Simulation summary

[PBEsol] wurtzite zinc(II) oxide (P63mc), under uniaxial strain of +1% in the [0001] direction: lattice parameter along the a axis = 3.227 Å, cell parameter along the c axis = 5.277 Å, crystallographic density Dx = 5.679 g/cm³, mean nearest-neighbor separation = 1.975 Å, min. Zn–1NN distance = 1.975 Å, maximum distance from Zn to its first-shell neighbors = 1.982 Å [experimental value: unstrained ZnO (P63mc): density 5.67 g/cm³ (298 K); unstrained ZnO (zincite, P63mc): a = 3.25, c = 5.19 Å]
[r2SCAN] beta-cristobalite SiO2 (I-42d), +3% biaxial strain in the (001) plane: lattice parameter along the a axis = 5.114 Å, cell parameter along the c axis = 7.252 Å, crystallographic density Dx = 2.104 g/cm³, mean nearest-neighbor separation = 1.612 Å, min. Si–1NN distance = 1.612 Å, maximum distance from Si to its first-shell neighbors = 1.612 Å [experimental value: unstrained SiO2 (hexagonal): density 2650 kg/m³ (298 K); unstrained SiO2 (β-cristobalite, I-42d): a = 5.07, c = 7.17 Å]
[PBEsol] B2 ScCu (Pm-3m): lattice parameter along the a axis = 3.209 Å, crystallographic density Dx = 5.455 g/cm³, mean nearest-neighbor separation = 2.779 Å [experimental value: a = 3.256 Å (diffraction)]
[PBEsol] B2 AgLi: lattice parameter along the a axis = 3.110 Å, crystallographic density Dx = 6.340 g/cm³, mean nearest-neighbor separation = 2.693 Å [experimental value: a = 3.168 Å (X-ray diffraction), density 5.99 g/cm³ (CsCl type)]